* Sc2In4Te3S5 (Pm), +0.75% shear strain between [100] and [010]: r2SCAN+D3(BJ) calculated energy band gap 0.00 eV
* orthorhombic Br (Fmmm): LDA calculated energy band gap 0.39 eV
* monoclinic Co2Ag2CuIr (C2/m): PBEsol calculated energy band gap 0.00 eV
* rhombohedral MnPtS2 (R-3m): PBEsol+DMFT calculated energy band gap 0.00 eV
* orthorhombic TaRh2 (Immm): PBEsol+DMFT calculated energy band gap 0.00 eV
* tetragonal Ti2MoSi2 (P4/mbm), constrained to the V2MoSi2 lattice: HSE06 calculated energy band gap 0.00 eV
* hexagonal Zr4LiC2Bi (P-6m2): HSE06 calculated energy band gap 0.00 eV
* Ga2TeSe (P-3m1), P-3m1 order with 17% unlike pairs: GW (G0W0@r2SCAN) calculated energy band gap 1.30 eV; vs measured: GaTe0.5Se0.5 (alloy, monoclinic, C2/m): band gap 1.8 eV (nanostructure, photoluminescence)
* hexagonal CaGaSn (P63/mmc), under an applied pressure of 1 GPa: HSE06 calculated energy band gap 0.00 eV
* trigonal NbPt2SSe5 (P3m1), under an applied pressure of 3 GPa: LDA calculated energy band gap 0.00 eV
* rhombohedral BaCoC2O6 (R-3m), AFM, alternating (10-11) planes: r2SCAN (remark: doubtful: the cells may be in different spin or electronic states, so their differences needn't come from the stated change) calculated energy band gap 1.62 eV
* orthorhombic V11Co (Immm), +2.4% strain applied along the [001] axis: HISS calculated energy band gap 0.00 eV